DFT results

LiHNb2O6 [R3]
functional: PBE
remark: without LO-TO splitting
ω_max(Γ): 1228 cm-1

Ba2TiTaO6 [P4/mmm], +3.38% shear strain between [100] and [001]
functional: PBE
remark: without LO-TO splitting
ω_max(Γ): 584 cm-1

wurtzite AlN [P63mc]
functional: LDA
remark: without LO-TO splitting
ω_max(Γ): 731 cm-1
experiment: AlN (F-43m): highest zone-centre phonon = 646 cm⁻¹ (film, infrared spectroscopic ellipsometry)

MgCd3Se2Te2 [P3m1]
functional: PET-OMat-S (machine-learned potential)
remark: without LO-TO splitting
ω_max(Γ): 264 cm-1

NdLiOS [P4/nmm]
functional: MACE-MPA-0 (machine-learned potential)
remark: without LO-TO splitting
ω_max(Γ): 512 cm-1

Li2TaNbSe6 [R3]
functional: SevenNet-0 (machine-learned potential)
remark: without LO-TO splitting
ω_max(Γ): 256 cm-1

ordered MgTe0.75Se0.25 [P-43m]
functional: PBE
remark: without LO-TO splitting
ω_max(Γ): 282 cm-1

TaNbCN [Pmm2], +2.4% biaxial strain in the (010) plane, other dimensions held
functional: PBEsol
remark: without LO-TO splitting
ω_max(Γ): 592 cm-1